DFT results

crystal, space group, system, experimental value, method, remark, result
PtSnO2, R-3m, -, -, PET-MAD-S 1.6 (machine-learned potential), -, VRH shear modulus G 26.46 GPa; modulus of elasticity (Hill average) 74.65 GPa; C11 156.9 GPa; C12 97.42 GPa; C13 131.2 GPa; C33 327.7 GPa
NiSbSe4, P2/m, -, -, PET-OMat-S (machine-learned potential), doubtful: it relaxed to a cell whose proportions differ from the given one's by over 8%, VRH shear modulus G 10.89 GPa; modulus of elasticity (Hill average) 28.46 GPa
TaSi2, P6/mmm, -, "TaSi2 (P6222): Poisson's ratio = 0.19 (295 K, resonant ultrasound); TaSi2 (P6422): shear modulus = 151 GPa (295 K, resonant ultrasound spectroscopy), Young's modulus = 359 GPa (295 K, resonant ultrasound spectroscopy)", PET-OMAD-S (machine-learned potential), -, VRH shear modulus G 45.46 GPa; modulus of elasticity (Hill average) 125.3 GPa; ΔE relative to P6422 522.4 meV atom⁻¹; Poisson's ratio (Hill) 0.378
Al2SbAs, P-4m2, on the lattice of Ga2SbAs, -, SevenNet-0 (machine-learned potential), -, VRH shear modulus G 22.06 GPa; modulus of elasticity (Hill average) 58.25 GPa; C11 84.65 GPa; C12 31.10 GPa; C13 44.21 GPa; C33 79.15 GPa